Within r²SCAN, rhombohedral intermetallic Sr2CoRh (space group R3m, rhombohedral) is found to have a volume of 31 Å³ per atom.

Within r2SCAN+rVV10, ZrMoO5 (space group P4/n) is found to have a volume of 14 Å³ per atom.

Within r²SCAN, tetragonal Sn3Ge (tin germanide) (space group P-4m2, tetragonal) is found to have a volume of 32 Å³ per atom.

orthorhombic WMn2B4 (tungsten manganese boride) (space group Immm, orthorhombic) was studied in r²SCAN, where its volume equals 9 Å³ per atom.

Within r2SCAN+U, monoclinic SrCo2GeO6 (space group C2/c, monoclinic) is found to have a volume of 12 Å³ per atom.

Within r2SCAN+rVV10, cubic Fr2KSb (francium potassium antimonide) (space group F-43m, cubic) is found to have a volume of 46 Å³ per atom.

Within r²SCAN, orthorhombic Zn2Ru2O5 (zinc ruthenium oxide) (space group Pca2_1, orthorhombic) is found to have a volume of 11 Å³ per atom.

orthorhombic Rb3Al2(NO2)F10 (space group Pmm2, orthorhombic) was studied in r²SCAN, where its volume equals 16 Å³ per atom.

TaN (space group P-6) was studied in r²SCAN, where its volume equals 11 Å³ per atom. In the lab, TaN (P6/mmm) shows a volume of 11.31 Å³/atom (diffraction).

Within r²SCAN, trigonal In3B4 (indium boride) (space group P-3m1, trigonal) is found to have a volume of 16 Å³ per atom.

Within r²SCAN, tetragonal V2CrC2 (vanadium chromium carbide) (space group I4/mmm, tetragonal) is found to have a volume of 10 Å³ per atom.

monoclinic GeNbO4 (space group C2/m, monoclinic) was studied in r²SCAN, where its volume equals 11 Å³ per atom.

orthorhombic PbMn2F6 (lead manganese fluoride) (space group Pmn2_1, orthorhombic) was studied in r2SCAN+U, where its volume equals 16 Å³ per atom.

Within r²SCAN, tetragonal Zn4BeO5 (zinc beryllium oxide) (space group I-4, tetragonal) is found to have a volume of 11 Å³ per atom.

Within SCAN, MgBe2P2 (space group P-3m1) is found to have a volume of 14 Å³ per atom.

Within r²SCAN, Fe6Zn (space group C2/m) is found to have a volume of 12 Å³ per atom.